We ran GGA-PBEsol on Se [Pmma] (+1.2% biaxial strain in the (100) plane) (remark: doubtful) and found that its Fermi velocity averaged over the Fermi surface is 11.73 10⁵ m/s.
When AlGa₃B₂N₆ [P-6m2] is calculated with PBE+D3(BJ) (remark: doubtful), the electron effective mass m* is 0.36 m_0.
When PbSn₂P₂ [P-4m2] is calculated with PET-MAD-S 1.6 (machine-learned potential), the mean atomic volume is 25.2 Å^3/atom.
When LaH₂F [P6/mmm] (+2% axial strain along [11-20] at fixed cross-section) is calculated with GGA-PBEsol, the static dielectric constant ε0 is 13.6.
We ran rSCAN on B₂NP [R3m] (remark: doubtful: it includes the strain energy of another functional's geometry) and found that its ΔHf is -0.34 eV/atom.
When CdZnTe2 [P3m1] (-0.75% biaxial strain in the (0001) plane) is calculated with CHGNet 0.3.0 (machine-learned potential), the lowest zone-center optical phonon frequency (negative if imaginary) is 22.19 1/cm.
When Zr₂BiKO₆ [C2/m] is calculated with MACE-MPA-0 (machine-learned potential), the ΔHf is -2.62 eV/atom.
We ran GGA-PBEsol on ordered In₀.₇₅Ga₀.₂₅As [Cm] and found that its mean atomic volume is 26.8 Å^3/atom.
When Hg3Zn3SSe5 [P3m1] is calculated with PET-OMAD-S (machine-learned potential), the Hill-averaged shear modulus GH is 18.81 GPa, the polycrystalline Young's modulus (Hill) is 50.70 GPa, the stiffness matrix element C11 is 75.28 GPa, the stiffness matrix element C12 is 42.54 GPa, the stiffness matrix element C13 is 40.19 GPa and the stiffness matrix element C33 is 109.3 GPa.
When CdMgPI [P3m1] (biaxially strained by +1% in the (0001) plane) is calculated with HSE, the calculated minimum direct energy gap is 1.164 eV.
We ran GGA-PBEsol on TiTaBa₂O₆ [Fm-3m] (remark: without LO-TO splitting) and found that its highest optical phonon frequency at Γ is 735 1/cm.
We ran revPBE+D3(BJ) on TlPI₄ [Cmmm] (remark: without LO-TO splitting) and found that its highest optical phonon frequency at Γ is 254 1/cm.
We ran SevenNet-0 (machine-learned potential) on YNbO4 [P2/c] (started as P2/c) and found that its mean atomic volume is 12.7 Å^3/atom. Experiment gives YNbO4 (C2/c) a volume of 12.36 Å³/atom (diffraction).
When vanadium(IV) oxide(R) (collinear AFM, moments changing sign from one (001) plane to the next) is calculated with GGA-PBEsol, the DOS within ~0.4 eV of EF is 0.750 states/eV per atom, the max. atomic spin moment ms is 0.000 Bohr magnetons and the energy relative to the solution obtained from ferromagnetic initial spins is 44.77 meV per V atom.
When B2 HfCo is calculated with LAK (remark: not the ground state; doubtful), the DOS within ~0.2 eV of EF is 0.305 states/eV per atom and the max. atomic spin moment ms is 1.631 Bohr magnetons.
When InCuF₄ [R-3m] is calculated with PBE+U (remark: doubtful), the DOS within ~0.2 eV of EF is 0.115 states/eV per atom.
When Ti₄LaBa₂NaO₁₂ [P4/mmm] is calculated with GGA-PBE (remark: without LO-TO splitting), the highest optical phonon frequency at Γ is 784 1/cm.
We ran PBE+D3(BJ) on SnSbCl [P3m1] (at 6 gigapascals) and found that its mean atomic volume is 26.0 Å^3/atom.
When Sr2Zn4TlIn [R-3m] (on the lattice of Sr2Hg4TlIn) is calculated with GGA-PBEsol, the calculated bandgap energy is 0.00 eV.
When Al₂B₂N₃Sb [Pmm2] is calculated with PBE+D3, the calculated bandgap energy is 0.00 eV.
We ran MACE-MPA-0 (machine-learned potential) on Al₃GaSb₂As₂ [Amm2] and found that its Hill-averaged shear modulus GH is 28.31 GPa, its polycrystalline Young's modulus (Hill) is 73.08 GPa, its Poisson's ratio (Voigt–Reuss–Hill average) is 0.291, its empirical Vickers hardness estimate is 4.275 GPa, its polycrystalline P-wave velocity is 4.742 km/s and its polycrystalline shear wave velocity is 2.575 km/s.
We ran LDA+SOC on a nanosheet of SnSSe (remark: doubtful) and found that its VBM depth below vacuum is 5.99 eV.
When Pb6Sn2Se3Te5 [Amm2] (+0.5% biaxial strain in the (001) plane) is calculated with GGA-PBEsol, the calculated bandgap energy is 0.00 eV.
When Co₇SrO₉ [P4/mmm] is calculated with PBE+U, the length of lattice vector a is 3.905 Å and the cell parameter along the c axis is 11.80 Å.
When TaTi [P4/mmm] is calculated with MACE-MPA-0 (machine-learned potential) (remark: without LO-TO splitting), the highest optical phonon frequency at Γ is 116 1/cm.
When AlMoRhCo [Pmmm] (at 7.5 GPa) is calculated with GGA-PBE, the mean atomic volume is 13.2 Å^3/atom.
We ran r²SCAN on a nanosheet of lead diiodide and found that its E_vac − E_CBM is 3.77 eV.
When TaNbO5 [P2/m] (-1.5% biaxial strain in the (010) plane) is calculated with GGA-PBEsol, the maximum distance from Ta to its first-shell neighbors is 2.033 Å and the relative change in the (010) interplanar spacing is 0.466 %.
When Sn₂In₂Au [Aea2] is calculated with PW91 (remark: doubtful), the DOS within ~0.2 eV of EF is 0.424 states/eV per atom.
We ran SevenNet-0 (machine-learned potential) on ordered Fe₂Sb₀.₅P₀.₅ [P4mm] and found that its stiffness matrix element C11 is 149.0 GPa, its stiffness matrix element C12 is 106.3 GPa, its stiffness matrix element C13 is 92.96 GPa, its stiffness matrix element C33 is 166.3 GPa, its stiffness matrix element C44 is -253.8 GPa and its maximum zone-centre phonon frequency ω_max of the modelled cell is 389.8 1/cm.
We ran LDA on Zn₅Mg₂O₇ [R3m] (at 16 gigapascals) and found that its mean atomic volume is 10.6 Å^3/atom.
When AlCuPt₂ [P4/mmm] is calculated with LDA, the DOS within ~0.2 eV of EF is 0.182 states/eV per atom and the Fermi velocity averaged over the Fermi surface is 6.064 10⁵ m/s.